Computed values

We ran AM05 on cubic Rb2MnF6 ((111) plane strained biaxially by +1.6%) and found that its magnetic moment is 0.33 μB per atom.

We ran PBE+D3(BJ) on ZrTiSe4 (P2/m) and found that its a is 5.928 Å, its lattice constant b is 3.613 Å, its cell length c is 6.265 Å, its mass per unit volume is 5.630 g/cm^3, its mean nearest-neighbour distance is 2.586 Å and its conventional unit-cell parameter β is 90.07 deg.

When Zr3Si3N8 (R3, rhombohedral) ((0001) plane strained biaxially by +2.4%) is calculated with PBEsol, the reciprocal of the direction-averaged inverse hole effective mass is 2.068 m_0, the E_strain is 11.13 meV per atom and the average in-plane stress (tensile positive) is 6.286 GPa.

When FeNbAs2Cl2 (P-6m2) (no spin) is calculated with PBE (remark: doubtful: it includes the strain energy of another functional's geometry), the E − E_FM (reference started ferromagnetic) is -1.06 meV per Fe atom.

We ran LDA on HfGeO4 (Cmmm, orthorhombic) and found that its effective mass of electrons is 0.35 m_0.

When Hf2TiN3 (Immm, orthorhombic) is calculated with PBE, the a is 3.158 Å, the lattice constant b is 4.454 Å, the cell length c is 9.453 Å, the mass per unit volume is 11.16 g/cm^3, the mean nearest-neighbour distance is 2.218 Å and the min. Hf–1NN distance is 2.213 Å.

When Bi2Rh2O7 pyrochlore is calculated with LDA, the theoretical bandgap is 0.00 eV.

When MgNiO2 (R-3m, rhombohedral) ((0001) plane strained biaxially by +1.2%) is calculated with PBEsol, the magnetic moment is 0.00 μB per atom.

When ordered Mg0.5Hg0.5Se (P-4m2, tetragonal) is calculated with RPBE, the V/N is 29.8 A^3/atom.

We ran PBEsol on Cu2ZnSnO4 (P-3m1) (-2.4% biaxial strain in the (0001) plane, other dimensions held) and found that its mean nearest-neighbour distance is 1.869 Å, its min. O–1NN distance is 1.752 Å and its largest O–ligand distance in the first coordination shell is 1.859 Å.

We ran SevenNet-0 (machine-learned potential) on Ca2HfZrO6 (P4/mmm, tetragonal) (remark: without LO-TO splitting) and found that its ω_max(Γ) is 816 cm⁻¹.

When Ti4CoNi3Si4 (Pm, monoclinic) is calculated with r2SCAN+rVV10, the density of states N(E) averaged over approximately E_F ± 0.4 eV is 0.603 states/eV per atom.

We ran HSE06 on CaPbTi2O6 (Pmm2, orthorhombic) and found that its theoretical bandgap is 3.90 eV.

We ran HSE06@PBE on GaAl5Sb3As3 (Pm) (+1.5% uniaxial strain along [001], other dimensions held) and found that its theoretical E_g (direct) is 1.132 eV.

We ran PBEsol on HfZr3S8 (P-4m2) (remark: doubtful) and found that its effective mass of electrons is 0.25 m_0.

When YSc4In3N8 (Pm) (+2% biaxial strain in the (001) plane) is calculated with PBEsol, the largest In–ligand distance in the first coordination shell is 2.454 Å and the out-of-plane strain normal to (001) is -1.069 %.

We ran PBE on GeSiO4 (P63) (at 12 GPa) and found that its V/N is 14.1 A^3/atom.

We ran PET-OMat-S (machine-learned potential) on ZnGeN2 (P3m1) (on the lattice of ZnSnN2) and found that its VRH shear modulus G is 58.83 GPa, its E_Hill is 133.1 GPa, its stiffness matrix element C11 is 146.2 GPa, its stiffness matrix element C12 is 32.39 GPa, its stiffness matrix element C13 is 13.73 GPa and its stiffness matrix element C33 is 131.3 GPa.

We ran PBEsol on LuYPCl (R3m) and found that its a is 3.917 Å, its cell length c is 19.12 Å, its mass per unit volume is 6.478 g/cm^3 and its mean nearest-neighbour distance is 2.693 Å.

We ran PET-MAD-S 1.6 (machine-learned potential) on Pt4Pd (R-3m, rhombohedral) (remark: without LO-TO splitting) and found that its ω_max(Γ) is 191 cm⁻¹.

When SbScSeTe2 (R3m) is calculated with LDA, the bulk modulus B is 46 GPa.

When Ga2AlAs2Sb (Imm2, orthorhombic) (uniaxially strained by +1.5% along [100]) is calculated with PET-MAD-S 1.6 (machine-learned potential), the E_strain is 1.702 meV per atom and the axial stress under uniaxial loading (tensile positive) is 1.438 GPa.

We ran WC on TaSbO5 (I4mm) and found that its formation energy from the elements is -1.77 eV per atom.

We ran PBEsol on Si2GeSn (Cm) (+0.5% uniaxial strain along [100]) and found that its theoretical bandgap is 0.00 eV.

We ran PBE on HfTi2N3 (C2/m, monoclinic) ((001) plane strained biaxially by -3%) and found that its theoretical bandgap is 0.00 eV.

When paraelectric LiNbO3 (R-3c, rhombohedral) ((0001) plane strained biaxially by -3%) is calculated with SevenNet-0 (machine-learned potential), the E_strain is 15.29 meV per atom and the average in-plane stress (tensile positive) is -7.697 GPa.

When In8PAs7 (I-42m) (at 0.5 GPa) is calculated with PBEsol, the theoretical bandgap is 0.00 eV.

We ran PBEsol on rhombohedral LaGaO3 ((0001) plane strained biaxially by -0.75%) and found that its effective mass of electrons is 0.50 m_0.

We ran PBE on alpha-Sn (Fd-3m) and found that its V/N is 36.9 A^3/atom. Experiment gives it a volume of 34.19 Å³/atom (diffraction).

When AlBNAs (P-6m2, hexagonal) (constrained to the AlBNP lattice) is calculated with optB88-vdW, the theoretical E_g (direct) is 0.672 eV.

We ran PBEsol on β-NaS (P63/mmc) (at 2 GPa) and found that its effective mass of electrons is 0.47 m_0.

When face-centered cubic Ru is calculated with PBEsol, the mass per unit volume is 12.56 g/cm^3, the mean nearest-neighbour distance is 2.664 Å, the a is 3.767 Å and the shortest Ru–X distance (X any atom) is 2.664 Å. Experimentally, Ru (hexagonal, P63/mmc) has a density of 12.1 g/cm³ (293 K).